{"compound": "α-CuInSe₂", "system": "structure from r2SCAN relaxation", "method": "GLLB-SC", "computed smallest valence-to-conduction band separation at the same k-point [eV]": 0.43, "measured": "band gap = 1.04 eV (298 K)"}
{"compound": "Tl2Hg3Se4", "space_group": "C2/c", "system": "on the r2SCAN+rVV10 structure", "method": "HSE06", "computed smallest valence-to-conduction band separation at the same k-point [eV]": 1.91, "measured": "optical gap = 1.57 eV (at an unstated temperature)"}